Benchmark for Na2Cu2Si4O11·2H2O (P-1)

Volume
- calculated, r2SCAN+rVV10: 10.68 Å³/atom
- calculated, r2SCAN+U: 10.81 Å³/atom
- calculated, DFT-r2SCAN: 10.85 Å³/atom
- lab: 10.85 Å³/atom (293 K, diffraction)